Calculated properties

formula; space group; observed; theory; result
chrysoberyl (beryllium aluminum oxide); -; shear modulus 160 GPa (single crystal, aggregate average of measured single-crystal elastic constants), Young's modulus 470 GPa (chrysoberyl, single crystal, approximate value), Poisson's ratio 0.3; SCAN; "aggregate shear modulus 166 GPa; polycrystalline elastic modulus E 404 GPa; ν_iso 0.220; elastic tensor component C11 452 GPa; elastic tensor component C12 129 GPa; elastic tensor component C13 112 GPa"
tetragonal sodium thioantimonate; -; -; r²SCAN, harmonic; highest phonon frequency as q → 0 including the nonanalytic term 402 cm⁻¹
alpha-tungsten hexachloride; -; -; r²SCAN+rVV10, corrected for spin-orbit coupling; calculated minimum vertical gap between the valence and conduction bands 1.79 eV
hexacarbonylchromium (CrC6O6); Pnma; a = 11.474, b = 10.894, c = 6.189 Å (11 K, diffraction, on the paper's own axes); BEEF-vdW; "a-axis length 11.885 Å; lattice parameter b 11.176 Å; cell parameter along the c axis 6.378 Å"